When CuV3O8 (C2/m) (+0.5% biaxial strain in the (010) plane) is calculated with HSE06 (remark: doubtful: the result may have an error that comes from the set-up or the analysis), the magnetization M is 0.00 μ_B/atom.
When AgMn2GaTe4 (I-42m) is calculated with HSE06 (remark: not the ground state), the magnetization M is 1.25 μ_B/atom.
We ran WC on beta-cobalt metal and found that its magnetization M is 1.63 μ_B/atom. As measured, it has a net moment of 1.75 μB/atom (extrapolated to 0 K, by extrapolation from cubic alloys).
We ran HISS on β-MnO2 (P42/mnm) (+1.5% biaxial strain in the (001) plane, other dimensions held) and found that its magnetization M is 0.00 μ_B/atom.
We ran LDA+U on vanadium(II) selenide (Cmcm) and found that its magnetization M is 0.00 μ_B/atom.
When IrMn (P4/mmm) (biaxially strained by +1.5% in the (001) plane) is calculated with HISS, the magnetization M is 0.19 μ_B/atom.
We ran r2SCAN on IrPt4Ag3 (P3m1) (biaxially strained by +1% in the (0001) plane) (remark: doubtful) and found that its magnetization M is 0.19 μ_B/atom.
When CrPt2 (Cmcm) is calculated with vdW-DF-cx, the magnetization M is 0.87 μ_B/atom.
We ran r2SCAN on CrCo2Se4 (C2/m) and found that its magnetization M is 0.57 μ_B/atom.
We ran optB88-vdW+SOC on MnFePtNi5 (Amm2) and found that its magnetization M is 1.19 μ_B/atom.
We ran vdW-DF2 on Zr2FeGaC (P4/mmm) (remark: not the ground state) and found that its magnetization M is 0.39 μ_B/atom.
When MnZn (P4/mmm) (moments aligned in the same direction) is calculated with r2SCAN, the magnetization M is 1.85 μ_B/atom.
We ran r2SCAN on CaCrS2 (P4/nmm) and found that its magnetization M is 1.00 μ_B/atom.
We ran PBEsol on UFe4Si4 (I4/m) (biaxially strained by +1.2% in the (001) plane) (remark: not the ground state) and found that its magnetization M is 0.23 μ_B/atom.
When VNi2Si2 (I4/mmm) is calculated with SCAN, the magnetization M is 0.22 μ_B/atom.
We ran WC on VAg3 (I4/mmm) (remark: not the ground state) and found that its magnetization M is 0.69 μ_B/atom.
When L21 FeCo2Ga (at a pressure of 6 GPa) is calculated with optB86b-vdW+SOC, the magnetization M is 1.24 μ_B/atom. Experimentally, FeCo2Ga (Fm-3m) at ambient pressure has a saturation moment per atom of 1.3 μB (low temperature compared to Tc, SQUID magnetometry).
We ran r2SCAN+rVV10 on BiFeO3 (P4mm) (+2.4% uniaxial strain along [110]) and found that its magnetization M is 0.00 μ_B/atom. Measurements on BiFeO3 (perovskite) find a saturation moment per atom of 0.01 μB (in a saturating field, 5 K, weak ferromagnetism of canted antiferromagnet, epitaxial film, SQUID magnetometry).
When RuAuF6 (P-31c) is calculated with HSE06, the magnetization M is 0.38 μ_B/atom.
We ran PBEsol on Ce2CN2O2 (P-3m1) (on the lattice of Yb2CN2O2) and found that its magnetization M is 0.28 μ_B/atom.
We ran LDA on CoAu5 (P4/mmm) and found that its magnetization M is 0.29 μ_B/atom.
When TiPtIn (P-62m) is calculated with AM05, the magnetization M is 0.00 μ_B/atom.
We ran HSE12s on Fe3Ir2PdNi6 (Pmm2) (remark: doubtful: the cell isn't fully relaxed) and found that its magnetization M is 1.54 μ_B/atom.
We ran HISS on K3MnCl5 (I4/mcm) and found that its magnetization M is 0.56 μ_B/atom.
We ran PBEsol on Cr4SiN3 (P63/mmc) (in the unit cell of Cr4AlN3) and found that its magnetization M is 0.81 μ_B/atom.
When TiFeSe2F2 (Pm) is calculated with rev-vdW-DF2, the magnetization M is 0.66 μ_B/atom.
We ran r2SCAN on uranous-uranic oxide (P-31m) and found that its magnetization M is 0.18 μ_B/atom.
When cubic perovskite barium plutonate is calculated with HSE06, the magnetization M is 0.80 μ_B/atom.
We ran LAK on CaFeSb2O6 (R3) and found that its magnetization M is 0.40 μ_B/atom.
When Fe2PdB2 (P4/mbm) is calculated with PBEsol+SOC, the magnetization M is 0.72 μ_B/atom.
We ran PBEsol on MnPd2Pt9 (P4/mmm) (remark: doubtful) and found that its magnetization M is 0.34 μ_B/atom.
When CaCrIrGe2 (I-4m2) is calculated with PBEsol, the magnetization M is 0.48 μ_B/atom.